DFT results

DSH predicts that a neutral V_{O} center (4-fold site) in HfLi2Na2O4 in C2/m (27-atom cell) has a theoretical widest gap near the Fermi level of 4.082 eV and a theoretical gap between filled and empty levels of 2.435 eV.
HSE12s gives P2Rh2Sr in P3_221 a theoretical widest gap near the Fermi level of 0.490 eV and a theoretical gap between filled and empty levels of 0.490 eV.
WC gives F4KNaO2W in P4/nmm a theoretical widest gap near the Fermi level of 2.391 eV and a theoretical gap between filled and empty levels of 2.391 eV.
HSE06 hybrid DFT gives Sc substituting for Pt in 1T-PtS2 in P-3m1 (1 in 9) a theoretical widest gap near the Fermi level of 1.223 eV and a theoretical gap between filled and empty levels of 0.000 eV. Experimentally, undoped PtS2 (P-3m1) has a band gap of 0.95 eV (layer-type structure).
PBE0 predicts that a neutral Li_{i} center in BaF6KV in P3m1 (27-atom cell) has a theoretical widest gap near the Fermi level of 2.630 eV, a theoretical gap between filled and empty levels of 0.479 eV, a net spin moment of the cell of 7 μB and a largest spin moment on one atom of 2.193 μB.
HSE06 hybrid DFT predicts that a Ge_{S} center (site 4 of 5) in SZn in Cm (1 in 20) (remark: doubtful) has a theoretical widest gap near the Fermi level of 1.160 eV, a net spin moment of the cell of 0.500 μB and a largest spin moment on one atom of 0.154 μB. As measured, undoped SZn (β, F-43m) has a band gap of 3.6 eV (0 K).
DFT (PBEsol) predicts that In substituting for Te in Rb2TeCl6 in I4/m (1 in 4) has a theoretical widest gap near the Fermi level of 2.659 eV and a theoretical gap between filled and empty levels of 0.000 eV. Measurements on undoped Rb2TeCl6 (Fm-3m) find an optical gap of 2.38 eV (300 K, diffuse reflectance).
DFT (PBEsol) gives a Cd_{Si} center in cubic perovskite O3SiSr (1 in 8) (remark: doubtful: the moment doesn't fit the electron count, so bands are partly filled on this k-mesh) a theoretical widest gap near the Fermi level of 2.897 eV and a theoretical gap between filled and empty levels of 0.000 eV.
HSE06 hybrid DFT gives a Bi_{Te} center (site 3 of 4) in Cd3Mg3S2Te4 in P1 (1 in 12) a theoretical widest gap near the Fermi level of 1.161 eV and a theoretical gap between filled and empty levels of 0.000 eV.
DFT (PBEsol) predicts that Ir substituting for Sr in scheelite-type SrMoO4 in I41/a (1 in 4) (remark: doubtful) has a theoretical widest gap near the Fermi level of 1.477 eV.
r2SCAN meta-GGA gives BiCl6Li2Rb in R-3 a theoretical widest gap near the Fermi level of 4.252 eV and a theoretical gap between filled and empty levels of 4.252 eV.
PBEsol+D3(BJ) predicts that a neutral He_{i} center in Bi2O3 in Pbcn (40-atom cell) has a theoretical widest gap near the Fermi level of 2.038 eV and a theoretical gap between filled and empty levels of 2.038 eV. Experimentally, undoped Bi2O3 (α, monoclinic, P21/c) has a band gap of 2.85 eV.
r2SCAN meta-GGA predicts that a Cl_{S} center in ordered Cs2S0.5Se0.5 in R-3m (1 in 4) (remark: doubtful: the moment doesn't fit the electron count, so bands are partly filled on this k-mesh) has a theoretical widest gap near the Fermi level of 1.867 eV and a theoretical gap between filled and empty levels of 0.000 eV.
HSE06 hybrid DFT gives a Cu_{Cd} center in ordered Mg0.5Cd0.5Se0.75Te0.25 in C2 (8.33% Cu) a theoretical widest gap near the Fermi level of 1.402 eV, a net spin moment of the cell of 1 μB and a largest spin moment on one atom of 0.374 μB.
vdW-DF gives AuCoS2 in R-3m a theoretical widest gap near the Fermi level of 0.321 eV and a theoretical gap between filled and empty levels of 0.321 eV.
DD-r²SCANH gives Ag substituting for Li (3-fold site) in Li2O in Pnma (1 in 32) a theoretical widest gap near the Fermi level of 7.476 eV and a theoretical gap between filled and empty levels of 7.476 eV. Experiment gives undoped Li2O (Fm-3m) a band gap of 8.0 eV (single crystal).
r²SCAN+D3(BJ)-ATM gives AgF6PtRb in P312 a theoretical widest gap near the Fermi level of 2.700 eV and a theoretical gap between filled and empty levels of 2.700 eV.
B3PW91 gives a S_{O} center in delafossite CuInO2 (1 in 14) a theoretical widest gap near the Fermi level of 2.102 eV and a theoretical gap between filled and empty levels of 2.102 eV.
HISS gives a neutral S vacancy (site 6 of 7) in a sheet of Nb2Mo3S7Se3 (30-atom cell) a theoretical widest gap near the Fermi level of 0.805 eV and a theoretical gap between filled and empty levels of 0.322 eV.
AM05 predicts that AsOYZn in R-3m has a theoretical widest gap near the Fermi level of 0.812 eV and a theoretical gap between filled and empty levels of 0.812 eV. When AsOYZn (P4/nmm) is measured, the band gap is 1.9 eV (optical).
HSE06 hybrid DFT predicts that F substituting for O (5-fold site) in RbLiCrO4 in P31c (4.17% F) (remark: doubtful) has a theoretical widest gap near the Fermi level of 2.566 eV.
vdW-DF-cx predicts that a Mn_{Cu} center in AgCu2PS4 in I-42m (1 in 8) has a theoretical widest gap near the Fermi level of 0.650 eV and a theoretical gap between filled and empty levels of 0.213 eV.
BLYP predicts that a Pb_{Ga} center in Ga3Ge2O14Sr3Ta in P321 (1 in 6) (remark: doubtful) has a theoretical widest gap near the Fermi level of 1.794 eV.
HSE03 predicts that AgAlO2 in P6_3/mmc has a theoretical widest gap near the Fermi level of 2.647 eV and a theoretical gap between filled and empty levels of 2.647 eV. Experimentally, AgAlO2 (β, cristobalite type) has a band gap of 2.95 eV.